DFT results

crystal & symmetry & case & functional & remark & ρ(300 K) [μΩ cm] & measured \\
\hline
Rh$_7$Sn & Fm$\bar{3}$m, cubic & - & PBEsol & - & 9.0 & - \\
TaGeSi & P4/mmm & - & PBEsol & - & 10.8 & TaGeSi (P6222): resistivity = 60 μΩ cm (298 K) \\
W$_3$MoAl$_2$C$_2$ & P3m1, trigonal & - & PBEsol & - & 27.3 & - \\
SrIrZnGa & R3m, rhombohedral & - & PBEsol & - & 36.4 & - \\
SrCuSn$_3$ & I4mm, tetragonal & using the SrCuGe$_3$ cell parameters & PBEsol & - & 13.0 & - \\
TaNbMo$_2$ & F$\bar{4}$3m, cubic & - & r2SCAN & - & 6.1 & - \\
YPd$_5$Ga & P4/mmm, tetragonal & - & PBEsol & - & 10.8 & - \\
ZrSnTe & P4/nmm, tetragonal & - & r2SCAN & doubtful & 32.6 & - \\
OsB & I4$_1$md, tetragonal & - & PBEsol & - & 20.8 & - \\
rock-salt HfC & Fm-3m & +0.5% uniaxial strain along [110] & r2SCAN & - & 13.6 & unstrained HfC (Fm-3m): resistivity = 37 μΩ cm (295 K, handbook value) \\
Zr$_2$MoRh & P4/mmm, tetragonal & using the Zr$_2$MoAg cell parameters & r2SCAN & - & 33.8 & - \\
MgTiAgIn & P4mm, tetragonal & - & r2SCAN & - & 24.6 & - \\